DFT results

- HfPdSi (Pnma): PBE mean atomic volume 16.4 Å^3/atom [measured: volume = 16.05 Å³/atom (diffraction)]
- ordered MgS0.5Se0.5 (R-3m), (11-20) surface, 5.6 Å thin film: PBEsol CBM depth below vacuum 4.21 eV
- NiPd2PtSi2 (P-4m2), Al_Pt center, site fraction 1/4: BLYP density of states within about 0.4 eV of the Fermi energy 0.483 states/eV per atom
- BiSb3Se3Te3, 2D slab: PBEsol CBM depth below vacuum 4.81 eV
- CdNa2Pb (F-43m), (110) surface, 8.0 Å thin film: PBE average distance from each atom to its closest neighbor 3.170 Å, film thickness measured between the outermost atomic centers 7.126 Å, minimum interatomic distance 3.040 Å
- CdLi, thin film exposing the (111) face, ~8 Å thick: PBE density of states within about 0.2 eV of the Fermi energy 0.426 states/eV per atom
- Br2CdCl4Ge, 2D slab: PBE E_vac − E_VBM 7.32 eV
- Ca6Ag6SbAsP4 (P-6): r²SCAN calculated bandgap energy 0.00 eV
- alpha-OSn, V_Sn[0] center, (001) biaxial strain ε = +0.5%, 32-atom cell, O-rich limit: optB86b-vdW (remark: doubtful: it includes the strain energy of another functional's geometry) ΔE_f -0.67 eV
- CdMg2O6Zn3 (R3): PBE directionally averaged hole effective mass (harmonic mean) 0.671 m₀, E_mix (ref. MgZnO2 and CdZnO2, both P3m1) -5.985 meV atom⁻¹
- Cd2GeSiO6 (P21/c): MACE-MPA-0 (machine-learned potential) Debye temperature Θ_D from the average sound velocity 593.9 K
- cubic Li2S, H_i[0] center, S-rich environment, 48 atoms per supercell: SevenNet-0 (machine-learned potential) ΔE_f 1.39 eV
- In3GaAl2N6 (P3m1), C substituting for N (site 4 of 6), 1 in 18: PBE+D3(BJ) (remark: doubtful) total spin moment m_s of the cell 0.120 Bohr magnetons, maximum atom-resolved spin moment 0.030 Bohr magnetons
- CaMg2S5Sn2 (I4/mmm), (100) surface, 4.0 Å thin film: PW91 (remark: doubtful: it includes the strain energy of another functional's geometry) E_surf 0.36 J m⁻²
- AuCuTi2 (P4mm), (110) surface, 6.8 Å thin film: PBE work function φ 4.38 eV
- AlAs2GaIn2N2 (Pm): PBE calculated density 5.439 g/cm^3, average distance from each atom to its closest neighbor 2.157 Å, lattice parameter a 6.189 Å, cell length b 3.790 Å, c 6.565 Å, β (conventional cell) 91.22 deg